DFT results

DFT-r2SCAN run on ε-Cu3Sn (Pmmn) finished: dω/dP of the highest-frequency phonon = 3.9 cm-1/GPa, mode Grüneisen parameter γ(ω_max) = 2.20, smallest Gruneisen parameter of phonon modes at 50 cm-1 and above = 1.6, bulk modulus B = 123 GPa; vs experiment: bulk modulus 113.8 GPa (ultrasonic pulse-echo)
DFT-r2SCAN run on Cl2H12Sr7 (P-6) (remark: signs depend on the cell's orientation) finished: r11 (ionic) = -0.06 pm/V, r22 (ionic) = 0.05 pm/V
r2SCAN+rVV10 run on CsCu3S2 (P-3m1) finished: Cs-projected mean phonon frequency = 59 cm-1, Cu-projected mean phonon frequency = 138 cm-1, S-projected mean phonon frequency = 268 cm-1
DFT-r2SCAN run on FeGeS (P21/c) finished: electron Fröhlich coupling constant = 0.400, electron polaron binding energy = 16 meV, e⁻ polaron eff. mass = 1.6 m_e, Fröhlich polaron coupling constant for holes = 0.582, hole polaron binding energy = 24 meV, polaronic hole mass = 3.1 m_e
r2SCAN with spin–orbit coupling run on monoclinic potassium hexachlorotellurate(IV), hole transport finished: peak relaxation-time-normalized power factor at room temperature = 11 ×10¹⁰ W/(m K² s), peak relaxation-time-normalized power factor at 600 K = 14 ×10¹⁰ W/(m K² s), peak relaxation-time-normalized power factor at 900 K = 14 ×10¹⁰ W/(m K² s)
DFT-r2SCAN run on As3Ge2PZn2 (C2), T = 600 K finished: force from third-order IFCs as % of that from second-order IFCs at classical thermal displacements = 24, 4ph percentage of the scattering rate of heat-carrying modes = 15, off-diagonal contribution to lattice thermal conductivity in percent = 2
DFT-r2SCAN run on CsGa3 (I-4m2), at 600 K finished: lattice contribution to the thermal conductivity parallel to a = 0.80 W m⁻¹ K⁻¹, LTC along the b-axis = 0.80 W m⁻¹ K⁻¹, lattice thermal conductivity κ_l in the c direction = 0.87 W m⁻¹ K⁻¹
HSE06 with spin–orbit coupling run on Mg7N6Si (Ibam), mobile electrons finished: peak relaxation-time-normalized power factor at room temperature = 2.1 ×10¹⁰ W/(m K² s), peak relaxation-time-normalized power factor at 600 K = 5.9 ×10¹⁰ W/(m K² s), peak relaxation-time-normalized power factor at 900 K = 11 ×10¹⁰ W/(m K² s)